DFT results

According to DFT (LDA), YZnGa<sub>5</sub> in P4/mmm has a volume of 18 Å³ per atom. At the DFT (LDA) level, ordered Sn<sub>0.25</sub>Si<sub>0.75</sub> in Cm shows a volume of 22 Å³ per atom. At the HISS level, BaCaPd in P2<sub>1</sub>/m shows a volume of 39 Å³ per atom. According to DFT (r2SCAN), LaIn2BiTe4 in P2/m (+2.4% biaxial strain in the (001) plane) has a volume of 37 Å³ per atom. At the HSEsol level, K<sub>3</sub>O<sub>4</sub>Cl in I4/mmm shows a volume of 20 Å³ per atom. According to hybrid DFT (HSE06), RbMgH2F in P4/mmm (+0.75% uniaxial strain along [110]) has a volume of 14 Å³ per atom. According to DFT-PBEsol, iron disilicide in P4/mmm has a volume of 12 Å³ per atom. In the lab, FeSi2 (P4/mmm) shows a volume of 12.88 Å³/atom (diffraction). At the PET-OMat-S (machine-learned potential) level, Y<sub>2</sub>ZnFe<sub>3</sub> in R-3m shows a volume of 16 Å³ per atom. At the DFT-PBEsol level, Na<sub>2</sub>LiAg<sub>3</sub>C<sub>6</sub> in R32 (uniaxial [11-20] strain of +1.5%) shows a volume of 20 Å³ per atom. According to BEEF-vdW, Ti<sub>2</sub>TaAu in Ama2 has a volume of 17 Å³ per atom. At the hybrid DFT (HSE06) level, Mg<sub>5</sub>CdS<sub>6</sub> in Cm shows a volume of 23 Å³ per atom. According to r²SCAN+D3(BJ), C<sub>6</sub>H<sub>4</sub>ClNO<sub>2</sub> in P1 has a volume of 11 Å³ per atom. As measured, it has a volume of 11.08 Å³/atom (90 K, diffraction). At the PET-OMAD-S (machine-learned potential) level, NbMo<sub>2</sub> in Cmmm shows a volume of 16 Å³ per atom. At the hybrid DFT (HSE06) level, Ba<sub>2</sub>Al<sub>3</sub>Si in P-6m2 shows a volume of 30 Å³ per atom. According to DFT (r2SCAN), SiS2 in Pna21 has a volume of 22 Å³ per atom. When SiS2 (I-42d) is measured, the volume is 21.34 Å³/atom (diffraction). According to r²SCAN+D3(BJ)-ATM, AgSn<sub>3</sub> in R-3m has a volume of 25 Å³ per atom. According to hybrid DFT (HSE06), Mg<sub>2</sub>Y<sub>2</sub>AgAu<sub>3</sub> in I4mm has a volume of 21 Å³ per atom. According to r²SCAN+D3(BJ), Li<sub>6</sub>YLuP<sub>4</sub> in C2/m has a volume of 15 Å³ per atom. According to SCAN, Mo2W3N5 in P-6m2 has a volume of 10 Å³ per atom. At the PET-OMAD-S (machine-learned potential) level, Nb4Ti3Mo2 in P-3m1 shows a volume of 16 Å³ per atom. At the SevenNet-l3i5 (machine-learned potential) level, InGa<sub>3</sub>SbAs<sub>3</sub> in Amm2 (external pressure of 1 GPa) shows a volume of 26 Å³ per atom. At the hybrid DFT (HSE06) level, Co<sub>3</sub>Al<sub>2</sub>B<sub>2</sub> in Cmmm shows a volume of 9 Å³ per atom. According to r²SCAN+D3(BJ)-ATM+SOC, BiInS<sub>3</sub> in Cmc2<sub>1</sub> has a volume of 27 Å³ per atom. At the hybrid DFT (HSE06) level, MgNbIrZn in F-43m shows a volume of 16 Å³ per atom.